Calculated properties

PBE+D3(BJ) run on SiGe5N8 (R-3m, #166) finished: average electron effective mass = 0.40 mₑ
rev-vdW-DF2 run on GeCrTe3 (R-3, #148), ultrathin sheet, 2 layers (remark: doubtful: the gap is so narrow that the bands may be inverted) finished: average electron effective mass = 0.70 mₑ
DFT (LDA) run on molybdenum sulfide selenide (MoSeS) (C2/m, #12), ultrathin sheet, 1 layer finished: average electron effective mass = 0.50 mₑ
WC run on Al4Sb3As (P-43m, #215) finished: average electron effective mass = 0.17 mₑ
PBE+D3(BJ) run on indium monotelluride (InTe) (R3m, #160), ultrathin sheet, 2 layers (remark: doubtful) finished: average electron effective mass = 0.12 mₑ
DFT (r2SCAN) run on tetragonal SrTiO3 (I4/mcm) finished: average electron effective mass = 0.63 mₑ; vs measured: electron mass = 1.5 m_e (single crystal, quantum oscillations)
GLLB-SC run on B4N3P (R-3m, #166) finished: average electron effective mass = 0.80 mₑ
vdW-DF-cx run on Sn2GeZnO4 (Pm, #6) finished: average electron effective mass = 0.59 mₑ
DFT (PBE) run on NaLiAl2O4 (C2/m) finished: average electron effective mass = 0.44 mₑ
rVV10 run on Ge4S2TeSe (Pm, #6) (remark: doubtful) finished: average electron effective mass = 0.25 mₑ
PBE+D3 run on BiSb3Se3Te3 (Pm, #6) (remark: doubtful: the gap is so narrow that the bands may be inverted) finished: average electron effective mass = 0.12 mₑ
DFT (r2SCAN) run on PbCdMg2F8 (I4/mmm, #139) finished: average electron effective mass = 1.89 mₑ
DFT (PBE) run on Zn2Li2PAs (R3m, #160) finished: average electron effective mass = 0.09 mₑ
r2SCAN+D3(BJ) run on In2SeS (Pm, #6), ultrathin sheet, 1 layer finished: average electron effective mass = 0.23 mₑ
r2SCAN+rVV10 run on SnSiGe2S8 (C2) (remark: doubtful) finished: average electron effective mass = 0.53 mₑ
TPSS run on orthorhombic antimony selenide (Pnma, #62) finished: average electron effective mass = 0.43 mₑ; vs measured: electron mass = 2.2 m_e
non-SCC DFTB+LJ (tight binding) run on boron nitride (BN) (P-6m2, #187), ultrathin sheet, 2 layers finished: average electron effective mass = 0.54 mₑ
DFT (LDA) run on MnP2SnSe5S, ultrathin sheet (remark: doubtful) finished: average electron effective mass = 1.18 mₑ
DFT (r2SCAN) run on PbSn2O4 (P42/mbc, #135) finished: average electron effective mass = 0.28 mₑ
DFT (LDA) run on ZnMgCl4 (C2/m, #12), ultrathin sheet, 1 layer finished: average electron effective mass = 0.46 mₑ
PBE+D3(BJ) run on BiSbSeTe2 (Pm) (remark: doubtful: the gap is so narrow that the bands may be inverted) finished: average electron effective mass = 0.14 mₑ
r2SCAN+D3(BJ) run on delta-GaSe (P63mc), sheet, 1 layer finished: average electron effective mass = 0.17 mₑ
MS2 run on Ga4TeSeS2 (Cm, #8), ultrathin sheet, 2 layers (remark: doubtful) finished: average electron effective mass = 0.29 mₑ
r2SCAN+D4 run on In6TeSSe4 (Cm, #8) finished: average electron effective mass = 0.11 mₑ
DFT (PBE) run on Sn2CdMgO6 (Pmc21, #26) finished: average electron effective mass = 0.20 mₑ
optB88-vdW run on 3R-indium monoselenide, ultrathin sheet, 3 layers finished: average electron effective mass = 0.14 mₑ
rev-vdW-DF2 run on 2H-tungsten ditelluride (P63/mmc, #194), ultrathin sheet, 1 layer finished: average electron effective mass = 0.31 mₑ
DFT (PBE) run on cubic perovskite barium titanate finished: average electron effective mass = 0.61 mₑ; vs measured: BaTiO3 (phase not stated): electron mass = 10 m_e (smallest effective mass, slightly oxygen-deficient)
DFT (LDA) run on CdI2-type MgI2 (P-3m1), sheet, 3 layers (remark: doubtful: differences from other cells or methods may come from unequal k-meshes, smearings or other settings) finished: average electron effective mass = 0.55 mₑ
DFT (PBE) run on Mg3AsP (Cmme, #67) finished: average electron effective mass = 0.29 mₑ
PBE+D3(BJ) run on SnSSe (P3m1, #156), ultrathin sheet, 2 layers finished: average electron effective mass = 0.34 mₑ
DFT (PBE) run on Zn2YLaCs2Te6 (C2/m, #12) finished: average electron effective mass = 0.35 mₑ